| Crystal | Space group | System | Method | Remark | Result | experiment |
|---|---|---|---|---|---|---|
| hexagonal Ti12In2SnSi | P-6m2, #187 | - | DFT (LDA) | - | density of states within about 0.4 eV of the Fermi level 1.140 states/eV per atom | - |
| monoclinic W2Mo2S3Se5 | Cm, #8 | +1% (100) biaxial strain | r2SCAN+D3(BJ) | - | volume 19.8 Å³ per atom | - |
| high-temperature cubic Ni3Sn | - | - | LAK | doubtful: it includes the strain energy of another functional's geometry | formation energy 0.05 eV per atom | Ni3Sn (LT, P63/mmc): formation enthalpy = -99.6 kJ/mol (298 K, nominal composition Ni0.74Sn0.26, tin solution calorimetry) |
| orthorhombic HgSnSeTe | Ima2, #46 | - | SevenNet-0 (machine-learned potential) | - | shear modulus (Hill average) 5.22 GPa; Young's modulus (Hill average) 14.36 GPa; Poisson's ratio (Hill average) 0.376; longitudinal speed of sound in a polycrystal 1.898 km/s; transverse speed of sound in a polycrystal 0.847 km/s; elastic Debye temperature 91.55 K | - |
| simple cubic Sn | - | 1 GPa | DFT-PBE | - | bulk modulus 51 GPa | Sn (β, I41/amd) at ambient pressure: bulk modulus = 58.2 GPa (293 K) |
| rutile-type NiF2 | - | - | r2SCAN0 | - | net magnetic moment 0.00 μB per atom | - |
| monoclinic Ta3Mo2CrN6 | C2/m, #12 | -1.5% (001) biaxial strain | DFT-r2SCAN | - | density of states within about 0.4 eV of the Fermi level 0.342 states/eV per atom | - |
| orthorhombic In4Se3 | Pnnm, #58 | +2.4% (001) biaxial strain | DFT-PBEsol | - | lattice constant a 12.57 Å; lattice constant b 15.22 Å; lattice constant c 4.070 Å; density 5.936 g/cm³; mean distance to the nearest neighbour 2.727 Å; shortest distance from Se to its first shell of neighbours 2.646 Å | In4Se3 (Pnnm): a = 15.287, b = 12.306, c = 4.08 Å (powder X-ray diffraction, on the paper's own axes) |
| Mg3CdZn2O6 | Cm | - | DFT-PBEsol | doubtful | hole mass (harmonic mean over directions) 0.962 m_e | - |
| tetragonal CuTlSn2As4 | I-4, #82 | 3 GPa | DFT-PBE | - | lattice constant a 5.959 Å; lattice constant c 11.87 Å; density 6.341 g/cm³; mean distance to the nearest neighbour 2.476 Å; mean distance from the Cu site to its 4 nearest neighbours 2.370 Å | - |
| IrPt3Ge2Si2 | Pm | +2% biaxial strain in the (001) plane | PET-MAD-S 1.6 (machine-learned potential) | - | energy relative to the unstrained cell 9.646 meV/atom; mean in-plane stress, positive in tension 4.660 GPa | - |
| trigonal Zr2MoN3 | P-3m1, #164 | -1.6% strain applied along the [0001] axis | PET-OMat-S (machine-learned potential) | - | volume 11.4 Å³ per atom | - |